Experiment gives unstrained Li3NbO4 (C2/m) a volume of 9.39 Å³/atom (20 K, diffraction). TM gives Li3NbO4 [I4/mmm] (biaxially strained by -1.5% in the (110) plane) an average volume per atom of 8.6 A^3/atom.
Experimentally, AsSiTa (P4/nmm) has a volume of 16.03 Å³/atom (diffraction). PBEsol predicts that AsSiTa [P4/nmm] has an average volume per atom of 15.8 A^3/atom.
PET-OMAD-S (machine-learned potential) predicts that Cu2GaIr [P4/mmm] has an average volume per atom of 12.6 A^3/atom.
When O4TaY (P2/c) is measured, the volume is 12.25 Å³/atom (diffraction). SevenNet-l3i5 (machine-learned potential) predicts that O4TaY [Cmc2_1] has an average volume per atom of 13.6 A^3/atom.
EAM (force field) predicts that AgAl6CuTi4 [C2/m] (remark: doubtful: it relaxed to a cell whose proportions differ from the given one's by over 8%) has an average volume per atom of 16.9 A^3/atom.
r2SCAN gives Ni2PdPtV2 [Pmm2] (biaxially strained by -0.5% in the (100) plane) an average volume per atom of 12.7 A^3/atom.
In the lab, unstrained S2W (P63/mmc) shows a volume of 17.68 Å³/atom (diffraction). PET-OMat-S+D3(BJ) (machine-learned potential) gives 2H-S2W [P6_3/mmc] (+2.25% strain applied along the [11-20] axis) an average volume per atom of 17.9 A^3/atom.
LDA predicts that Ir2PtTi3 [P4/mmm] has an average volume per atom of 14.5 A^3/atom.
Experiment gives TaS2 (Fmm2) a volume of 35.06 Å³/atom (diffraction). r2SCAN+D3(BJ) predicts that 1T-TaS2 [P-3m1] has an average volume per atom of 19.3 A^3/atom.
HSE06 predicts that Sn2Si2Ge [Cm] has an average volume per atom of 25.9 A^3/atom.
HSE06 gives ordered CdSe0.5Te0.5 [P-4m2] an average volume per atom of 32.1 A^3/atom.
LDA gives TeZr3 [Pm-3m] an average volume per atom of 20.7 A^3/atom.
HSEsol predicts that CGe3Sn6 [R3m] (6 GPa) has an average volume per atom of 24.5 A^3/atom.
PBEsol predicts that ordered HgGeP1.5As0.5 [C2] has an average volume per atom of 22.8 A^3/atom.
r2SCAN+D4 predicts that ordered BeSiP0.5As1.5 [C2] has an average volume per atom of 18.2 A^3/atom.
When LiO2 (Fm-3m) is measured, the volume is 8.59 Å³/atom (diffraction). HSE06 gives LiO2 [P2_1/c] an average volume per atom of 9.9 A^3/atom.
rVV10 predicts that HfPt3S8 [P-3m1] (+3% biaxial strain in the (0001) plane) has an average volume per atom of 20.5 A^3/atom.
optB88-vdW predicts that MoPd2 [Cmcm] has an average volume per atom of 15.1 A^3/atom.
PBE0 predicts that RbGeO6I [P312] has an average volume per atom of 15.7 A^3/atom.
r2SCAN predicts that ordered W0.5Mo0.5Ru2Rh [Amm2] has an average volume per atom of 14.0 A^3/atom.
WC predicts that Cu2InAlSe4 [I-4] has an average volume per atom of 23.0 A^3/atom.
PBEsol gives ordered In0.25Ga0.25Al0.5Sb [P-4m2] (1 GPa) an average volume per atom of 29.8 A^3/atom.
Measurements on V2O5 (Pmmn) find a volume of 12.65 Å³/atom (diffraction). r2SCAN gives alpha-V2O5 [Pmmn] an average volume per atom of 12.7 A^3/atom.
SCAN gives MoNbRuZr [F-43m] an average volume per atom of 16.8 A^3/atom.